| Formula | Space group | Case | observed | Functional | Remark | Result |
|---|---|---|---|---|---|---|
| GaAl3N4 | Cm | -2.25% biaxial strain in the (001) plane | - | DFT-PBEsol | - | hole effective mass (harmonic mean over directions) 0.669 m_0; average in-plane stress (tensile positive) -9.261 GPa |
| BiSb3Se3Te3 | R3m | - | - | r2SCAN+D3(BJ) | - | computed E$_g$ 0.16 eV |
| Cs$_2$HfZrBr$_6$ | P-3m1 | - | - | RPBE | - | DOS within ~0.2 eV of E$_F$ 0.554 states/eV per atom |
| zirconium disulfide | P-3m1 | - | - | PBE+D3(BJ) | - | average volume per atom 21.7 Å3/atom |
| ferroelectric LiNbO3 | R3c | -1% uniaxial strain along [11-20] | unstrained LiNbO3 (R3c): volume 10.61 Å³/atom (293 K, diffraction) | PET-MAD-S 1.6+D3(BJ) (machine-learned potential) | - | average volume per atom 10.3 Å3/atom |
| Li3Au | Fm-3m | - | - | PET-OMat-S (machine-learned potential) | - | bulk modulus K 35 GPa |
| Pb4SSeTe2 | Pm | - | - | rVV10 | - | volumetric mass density 7.456 g/cm^3; nearest-neighbor distance averaged over all atoms 3.007 Å; lattice parameter a 4.583 Å; b 4.500 Å; length of lattice vector c 12.91 Å; β angle of the conventional unit cell 90.50 degrees |
| SnSi$_7$ | P3m1 | - | - | DFT-PBEsol | - | average volume per atom 21.5 Å3/atom |
| YInB2N4 | R3m | - | - | PET-OMAD-S+D3(BJ) (machine-learned potential) | without LO-TO splitting | ω$_{max}$(Γ) 840 cm⁻¹ |
| B2 ZrRu | Pm-3m | - | formation enthalpy -137 kJ/mol (calorimetry) | PET-MAD-S 1.6 (machine-learned potential) | - | formation energy per atom -0.73 eV/atom |
| scandium tantalate | P-4m2 | - | - | DFT-r2SCAN | doubtful | electron effective mass m* 0.72 m_0 |
| Hg$_2$Zn$_5$S$_6$Se | R3m | - | - | Stillinger-Weber (force field) | - | lowest optical phonon frequency at Γ (imaginary shown as negative) 26.33 cm⁻¹ |
| half-Heusler TbNiSb | F-43m | - | - | DFT-PBE | - | net spin moment 2.00 Bohr magnetons per atom |
| Fe$_2$CoNi | I-4m2 | -2.4% uniaxial strain along [110] | - | DFT-PBEsol | - | lattice parameter a 3.424 Å; length of lattice vector c 7.304 Å; volumetric mass density 8.896 g/cm^3; nearest-neighbor distance averaged over all atoms 2.392 Å; smallest first-neighbour distance of cobalt 2.392 Å; distance from Co to its farthest first-shell neighbor 2.503 Å |
| Sc$_2$O$_2$Se | I4/mmm | at 9 GPa | - | CHGNet 0.3.0 (machine-learned potential) | - | average volume per atom 13.6 Å3/atom |
| cesium germanium iodide | Pnma | - | - | r2SCAN+rVV10 | doubtful: it includes the strain energy of another functional's geometry | energy difference ΔE with respect to the P4/mbm phase -5.52 meV/atom |